First-principles data

## MoSrO4 (R-3m, rhombohedral)
PBEsol results
volume: 11.9 A^3/atom
experiment: MoSrO4 (I41/a): volume = 14.71 Å³/atom (diffraction)

## CuAu-type InCuSe2
r2SCAN results
volume: 24.6 A^3/atom
experiment: InCuSe2 (I-42d): volume = 24.26 Å³/atom (diffraction)